Simulation summary

## WGe2 (space group I4/mmm), (100) surface, 8.3 Å film
DFT-r2SCAN results
work function: 4.85 eV

## (110)-oriented intermetallic LiPd₂Cu surface (space group Fm3̄m), 6.4-Å-thick slab
DFT-r2SCAN results
work function: 4.54 eV

## (111)-oriented L12 LuGa₃ surface, 4.8-Å-thick slab
DFT-PBEsol results
remark: doubtful
work function: 3.64 eV

## Hf2PtCu (space group P4/mmm), (110) surface, 4.7 Å film
RPBE results
work function: 3.87 eV

## palladium tantalum niobium selenide PdTaNbSe₆ (space group Cm), 2D sheet, number of layers: 2
DFT (LDA) results
work function: 5.53 eV

## hexagonal graphite (C), 2D sheet, number of layers: 3
rVV10 results
remark: doubtful
work function: 4.35 eV
experiment: C (graphene monolayer, P63/mmc): work function 4.63 eV (monolayer, ultraviolet photoelectron spectroscopy)

## tantalum carbide TaC, slab cut parallel to the (001) plane, about 13 Å thick, with zirconium in place of the outermost tantalum
DFT-PBEsol results
work function: 3.30 eV

## barium platinum germanide BaPtGe (space group P2₁3), (001) surface plane, 13.7-Å-thick slab
DFT-PBE results
work function: 2.96 eV

## strontium silicide SrSi₂ (space group P4₁32), (001) surface plane, 6.5-Å-thick slab
DFT-r2SCAN results
work function: 3.40 eV

## (001)-oriented tetragonal WSi₂ surface, 7.8-Å-thick slab
DFT-PBEsol results
work function: 4.56 eV
experiment: WSi2 (I4/mmm): work function 4.7 eV (300 K)

## CoNiCu (space group P3m1), (11-20) surface, 6.2 Å film
DFT-PBEsol results
work function: 4.55 eV

## (112̄0)-oriented omega-Ti surface, 4.5-Å-thick slab
DFT-PBE results
work function: 3.91 eV
experiment: Ti (P63/mmc): work function 4.09 eV (thermionic emission)

## tungsten molybdenum silicide W₂MoSi₆ (space group C222), (001) surface plane, 19.8-Å-thick slab
DFT-PBE results
work function: 4.25 eV

## (110)-oriented B2 NiAl surface, 14.2-Å-thick slab
DFT-PBE results
work function: 4.54 eV
experiment: work function 4.81 eV (CsCl structure (B2), (110) face, photoemission low-energy cutoff)

## FeSi-type RuSi (space group P213), (001) surface, 9.4 Å film
PBE+D2 results
work function: 4.60 eV

## In, slab cut parallel to the (101̄1) plane, about 12 Å thick, with antimony in place of the outermost indium
DFT-PBE results
work function: 4.50 eV

## (0001)-oriented intermetallic Au₂Cu surface (space group P3̄m1), 6.7-Å-thick slab
DFT-r2SCAN results
work function: 4.91 eV

## (010)-oriented Mo₂GeSi₃ surface (space group Amm2), 4.6-Å-thick slab
DFT-r2SCAN results
work function: 4.24 eV

## Zr3CN2 (space group P-3m1), (10-10) surface, 8.5 Å film
DFT (LDA) results
work function: 3.32 eV

## (101̄1)-oriented intermetallic Cu₂Al₃ surface (space group R3̄m), 7.3-Å-thick slab
DFT-PBE results
work function: 4.19 eV

## (111)-oriented intermetallic Co₃Mn surface (space group Pm3̄m), 3.9-Å-thick slab
DFT-PBEsol results
remark: doubtful
work function: 5.31 eV

## GeSb2Se4 (space group R-3m), (10-11) surface, 3.5 Å film
DFT-r2SCAN results
work function: 4.91 eV

## Pb2SeTe (space group R-3m), (11-20) surface, 6.8 Å film
DFT-PBE results
work function: 4.41 eV

## (001)-oriented MnP-type NiSi surface, 11.0-Å-thick slab
DFT-PBEsol results
work function: 4.46 eV
experiment: NiSi (Pnma): work function 4.82 eV

## (101̄0)-oriented intermetallic PtCuSn₂ surface (space group P3̄m1), 10.6-Å-thick slab
DFT (LDA) results
work function: 4.61 eV

## intermetallic WMo, slab cut parallel to the (001) plane, approximately 13 Å thick, {110} in cubic notation
DFT-r2SCAN results
work function: 4.77 eV

## AuCu4 (space group R-3m), (10-11) surface, 6.9 Å film
vdW-DF-C09 results
work function: 4.62 eV

## Pt2GeSi (space group Pmn21), (100) surface, 7.3 Å film
DFT-PBEsol results
work function: 4.87 eV

## (001)-oriented B33 HfNi surface (space group Cmcm), 12.0-Å-thick slab
DFT-PBEsol results
work function: 4.12 eV

## (101̄0)-oriented intermetallic CoCuSn₂ surface (space group P3̄m1), 10.3-Å-thick slab
DFT-PBE results
work function: 4.21 eV

## yttrium zirconium chloride YZrCl₂, neutral Zr-site vacancy (V_Zr) in a sheet, supercell of 36 atoms
DFT-PBE results
work function: 4.72 eV

## full-Heusler NbFe2Al (space group Fm-3m), (110) surface, 6.3 Å film
DFT-PBE results
remark: doubtful
work function: 4.53 eV